Simulation summary

beta-TaNO, +1% biaxial strain in the (001) plane / PET-MAD-S 1.6 (machine-learned potential) / volume 10.8 Å³/atom [observed: unstrained TaNO (P21/c): volume 10.76 Å³/atom (diffraction)]